Calculated properties

We ran PET-OMat-S (machine-learned potential) on the (110) surface plane of half-Heusler BiCoZr (11.0 Å thick) and found that its surface energy σ is 1.37 J/m².

We ran DFT-PBE on Mo6WC7 (space group No. 187) and found that its density of states N(E) averaged over approximately EF ± 0.4 eV is 0.220 states/eV per atom.

We ran DFT-PBEsol on the (100) surface plane of MoWAl (space group No. 107) (4.8 Å thick) and found that its density of states N(E) averaged over approximately EF ± 0.2 eV is 1.002 states/eV per atom.

We ran rev-vdW-DF2 on the (11-20) surface plane of MnSb (manganese monoantimonide) (space group No. 194) (8.0 Å thick) and found that its total magnetic moment per atom is 1.56 μB/atom.

When PbGe5 (space group No. 12) is calculated with DFT-PBE, the density of states N(E) averaged over approximately EF ± 0.4 eV is 0.206 states/eV per atom.

We ran GFN1-xTB (tight binding) on an Al_Si center in Si4Ge3C (space group No. 215) (25% Al doping) and found that its density of states N(E) averaged over approximately EF ± 0.4 eV is 0.389 states/eV per atom.

When tavorite FeSO4F (space group No. 15) is calculated with DFT-r2SCAN (remark: not the ground state), the maximum local spin moment is 3.997 μB. In experiments on it, the ordered moment is 4.32 μB (for Fe, at 2 K, by neutron diffraction).

We ran DFT-PBE on the (11-20) surface plane of ScAlO3 (scandium orthoaluminate) (space group No. 161) (7.7 Å thick) and found that its theoretical direct band gap is 3.731 eV.

We ran MEAM (force field) on a neutral Ir_i center in hcp iridium (space group No. 194) (36-atom supercell, elemental reference states) (remark: doubtful: the cell isn't fully relaxed) and found that its E_form is 17.52 eV.

We ran PBE+D3(BJ) on Al4In4S3Se5 (space group No. 6) and found that its avg. distance from Al to its 4 NNs is 2.480 Å.

When a Fe_Ni center (9-fold site) in Al5Ni2 (space group No. 194) (substituted fraction x = 1/8) is calculated with MACE-MPA-0 (machine-learned potential), the substitution energy is 0.29 eV.

When MoWSe2Te2 (space group No. 31) is calculated with DFT (LDA) (remark: doubtful: it includes the strain energy of another functional's geometry), the ΔEf is -0.37 eV per atom.

We ran HSE06@PBE on a F_O center (site 5 of 5) in Al2GeSiO7 (space group No. 8) (3.57% F doping) and found that its theoretical maximum gap around the Fermi energy is 2.964 eV, its theoretical energy gap between occupied and unoccupied states is 1.413 eV and its total magnetic moment per cell is 1 μB.

We ran PET-OMat-S (machine-learned potential) on the (10-10) surface plane of hcp nickel (space group No. 194) (12.7 Å thick) and found that its surface energy σ is 2.06 J/m². As measured, Ni (Fm-3m) has a mean surface energy of 2.28 J/m² (crystal-vapor).

We ran DFT-PBE on the (111) surface of Pt3Au (space group Pm-3m) (9.3 Å film) and found that its average nearest-neighbor distance is 2.806 Å, its height difference between the highest and lowest nuclei in the film is 7.305 Å and its shortest interatomic contact is 2.798 Å.

We ran DFT-HSE06 on Pa4S7O (space group P-43m) and found that its total magnetic moment per atom is 0.33 μB/atom.

When Bi2O2Se (space group I4/mmm) is calculated with DFT-PBEsol, the unit cell dimension a is 3.871 Å, the unit-cell parameter c is 12.14 Å, the ρ is 9.659 g/cm³, the average nearest-neighbor distance is 2.502 Å and the shortest interatomic contact is 2.313 Å. As measured, it has a = 3.886, c = 12.207 Å (high-resolution X-ray diffraction).

We ran DFT-PBEsol on TiO2-II (space group Pbcn) and found that its unit cell dimension a is 4.541 Å, its lattice constant b is 5.498 Å and its unit-cell parameter c is 4.886 Å. Experimentally, it has a = 4.531, b = 5.501, c = 4.906 Å (powder, on the paper's own axes).

We ran PBE0@PBE on the (0001) surface plane of α-gallium sesquioxide (space group No. 167) (9.0 Å thick) and found that its CBM depth below vacuum is 3.21 eV. As measured, Ga2O3 (β) has an electron affinity of 4 eV (bulk).

We ran DFT-PBE on the (111) surface plane of cubic cadmium difluoride (19.0 Å thick) and found that its average nearest-neighbor distance is 2.374 Å, its height difference between the highest and lowest nuclei in the film is 17.43 Å and its shortest interatomic contact is 2.373 Å.

We ran DFT (LDA) on an atomically thin sheet of alpha-stannous selenide (space group No. 62) (2 layers thick) and found that its ionization potential is 4.51 eV. Experimentally, SnSe (orthorhombic (GeS-type, Pnma)) has an ionisation energy of 4.92 eV ((100) face, XPS secondary cut-off).

When TiOBr (titanium(III) oxybromide) (space group No. 59) is calculated with r2SCAN+D3(BJ), the density of states N(E) averaged over approximately EF ± 0.2 eV is 0.544 states/eV per atom.

We ran DFT-PBEsol on Ga2AlRh3Th3 (space group No. 38) and found that its volume is 19.8 A^3/atom.

We ran DFT-r2SCAN on the (110) surface plane of MgSrSe2 (space group No. 123) (8.9 Å thick) and found that its surface energy σ is 0.27 J/m².